First-principles data

When Cs2I6RbY (space group Fm-3m) is calculated with r2SCAN, the D_calc is 3.71 g/cm^3, the energy above the lowest-energy combination of other phases is 42 meV/atom and the cohesive energy (E_coh) is 3.08 eV per atom. When Sn4Sb3 (space group R-3m) is calculated with r2SCAN, the mean atomic volume is 29.6 Å^3/atom. When F3La (space group P63/mmc) is calculated with HSE06, the mean atomic volume is 13.8 Å^3/atom. When F3La (P63/mmc) is measured, the volume is 13.70 Å³/atom (diffraction). When Au3CsSe2 (space group P-3m1) is calculated with r2SCAN+rVV10, the mean atomic volume is 29.3 Å^3/atom. In experiments on Au3CsSe2 (P-3m1), the volume is 29.64 Å³/atom (diffraction). When CsNiO4P (space group P-1) is calculated with r2SCAN, the net spin moment is 0.00 μB/atom. We ran r2SCAN on Lu(SO4)(OH) (space group Pnma) and found that its D_calc is 5.25 g/cm^3 and its cohesive energy (E_coh) is 5.21 eV per atom. We ran r2SCAN on the (10-11) surface of RhB (space group P63/mmc) and found that its vacuum work function is 5.24 eV. When BPd6Pm2 (space group P4/mmm) is calculated with r2SCAN, the D_calc is 10.26 g/cm^3, the energy above the lowest-energy combination of other phases is 18 meV/atom and the DOS at E_F is 0.43 per eV per atom. When Pb3S2Br2 (space group R-3m) is calculated with HSE06, the calculated smallest direct gap is 1.61 eV. When Fe2Se3 (space group Pmmn) is calculated with r2SCAN, the formation enthalpy is -0.34 eV per atom. When InSbTe2 (space group R-3m) is calculated with r2SCAN+rVV10, the mean atomic volume is 31.3 Å^3/atom. When T2-Al2C2Mg is calculated with r2SCAN, on the structure from r2SCANh, the optical relative permittivity at the r²SCAN level is 7.25. We ran r2SCAN+rVV10 on Hg3S3Se (space group P-1) and found that its formation enthalpy is -0.13 eV per atom. When CuNb2S4 (space group R3m) is calculated with r2SCAN, the mean atomic volume is 18.1 Å^3/atom. When PdSSe (space group P21) is calculated with vdW-DF3-opt2, the formation enthalpy is -0.28 eV per atom. We ran r2SCAN on BiCl2S2Sb (space group Pmc21) and found that its mean atomic volume is 27.0 Å^3/atom. When U3HfSb5 (space group P63/mcm) is calculated with r2SCAN, the mean atomic volume is 26.4 Å^3/atom. When B5Ca2Ir2Pt7 (space group Cm) is calculated with r2SCAN, the net spin moment is 0.00 μB/atom. When Mg2MnRh (space group Fm-3m) is calculated with r2SCAN, the maximum on-site magnetic moment is 4.05 Bohr magnetons, the magnetization is 0.00 T, the abs((N_↑ − N_↓)/(N_↑ + N_↓)) at E_F is 0.0 % and the energy advantage of parallel spin alignment over the best alternative arrangement is -152 meV per magnetic atom. We ran linear response in r2SCAN on AlMoTi2 (space group Fm-3m) and found that its EPC constant λ calculated with r2SCAN is 0.41. When BRe2W (space group Cmcm) is calculated with r2SCAN, the mean atomic volume is 12.6 Å^3/atom. When ScZnSi (space group I-4m2) (no spin) is calculated with r2SCAN, the bulk elastic modulus is 98 GPa. We ran r2SCAN+rVV10 on CuNaS4Sc2 (space group Cmcm) and found that its calculated smallest direct gap is 0.94 eV. We ran r2SCAN on O12Si5Ti (space group I222) and found that its D_calc is 2.38 g/cm^3 and its cohesive energy (E_coh) is 6.47 eV per atom.